| formula | space group | case | method | remark | result | experimental value |
|---|---|---|---|---|---|---|
| Mn$_5$Si$_3$O$_{12}$ | Ia$\bar{3}$d, no. 230 | - | r2SCAN+D3 | D3 may have made this false | volume 10 A^3/atom | volume 10.40 Å³/atom (diffraction) |
| defect chalcopyrite HgGa2S4 | I-4 | on the r2SCAN structure | DD-r2SCANH with spin-orbit coupling | - | calculated band gap 3.0 eV | band gap 2.84 eV (300 K, same data interpreted as direct gap, unpolarized, optical measurements) |
| aluminium antimonide | - | cell and ions relaxed in r2SCAN+rVV10 | LC-ωPBE | - | calculated band gap 5.7 eV | band gap 1.63 eV (300 K) |
| barium nickel tungstate | Fm$\bar{3}$m, no. 225 | - | vdW-DF3-opt2 | - | volume 13 A^3/atom | volume 13.12 Å³/atom (diffraction) |
| La$_5$Ge$_3$ | P6$_3$/mcm, no. 193 | - | r2SCAN meta-GGA | - | formation energy from the elements -0.8 eV atom⁻¹ | - |
| MnI2 | P-3m1 | - | B3LYP | it relaxed far from the starting structure | calculated band gap 3.9 eV | MnI2 (P-3m1): band gap 4.4 eV (film, 1 layer, scanning tunnelling microscopy and spectroscopy) |
| thorium oxide telluride | P4/nmm, no. 129 | based on the r2SCAN crystal structure | r2SCAN with independent particles and HSE06's gap, where absorption reaches 1 per μm | it relaxed far from the starting structure | calculated optical energy gap 1.67 eV | optical gap 1.45 eV (at an unstated temperature, by optical absorption, on a single crystal) |
| C14 zirconium dialuminide | P6$_3$/mmc, no. 194 | - | HSE06 hybrid DFT | - | formation energy from the elements -0.6 eV atom⁻¹ | formation enthalpy -147 kJ/mol (give or take 0.024, at 298 K, from a review of thermodynamic studies) |
| bixbyite-type dithulium trisulfide | - | - | rev-vdW-DF2 | - | formation energy from the elements -2.2 eV atom⁻¹ | - |
| tetragonal CeC2 | I4/mmm | - | r2SCANh | - | volume 16 A^3/atom | volume 16.21 Å³/atom (diffraction) |
| Bi2Mo2O9 | P21/c | - | r2SCAN meta-GGA | - | calculated E$_g$^dir 3.06 eV | optical gap 2.7 eV (direct transition assumed, diffuse reflectance Tauc plot) |
| manganese selenophosphate | R$\bar{3}$, no. 148 | - | vdW-DF2 | in its own antiferromagnetic order | magnetization M 0.0 μ_B/atom | - |